Computed values

Calculations on LiLaMo3O8 in P3m1 (element: Li) with DFT (LDA) yield a principal component of the electric field gradient at the lithium nucleus of -0.243 10²¹ V/m², a lithium quadrupole asymmetry parameter of 0.00, a ⁷Li QCC of 0.235 MHz and a ⁷Li NQR frequency of 0.118 MHz. With DFT-PBEsol, we obtain for CaSbTe2 in P4/mmm (wavelength: 800, thickness: 10) a smallest eigenvalue of the plasma frequency tensor of 6.64 eV, an optical reflectance for 800 nm light of 88 %, a −ε1/ε2 at 800 nm of 4.42, a lightness L* of 78, a CIE a* of -1 and a b* of 15. Calculations on rubidium tribromide in I4/mcm with DD-r2SCANH with spin-orbit coupling yield a DD-r2SCANH minimum direct gap minus fundamental gap of 0.00 eV. Calculations on ScRh3B in Pm-3m with DFT-r2SCAN yield a ρph(300 K) along the best-conducting direction (r2SCAN) of 27.82 μΩ cm. Calculations on thallium monoselenide in R-3m with r2SCAN+rVV10 yield an average volume per atom of 31.1 A^3/atom. In experiments on TlSe (I4/mcm), the volume is 28.02 Å³/atom (diffraction). With r2SCAN, of the electrons alone, at long wavelengths, we obtain for KAlSiO4 in P31c a refractive index of 1.536 and a Δn of 0.003. When KAlSiO4 (kaliophilite) is measured, the refractive index is 1.532 (at 589 nm, single tabulated index) and the size of the birefringence is 0.005 (single crystal, at 589 nm). With r2SCAN+rVV10, we obtain for In2ZrBr3Cl3 in P1 a magnetic moment per atom of 0.00 μB/atom. With DFT-r2SCAN, we obtain for NiGa in P6/mmm a bulk resistivity at room temperature of 7.0 μΩ cm.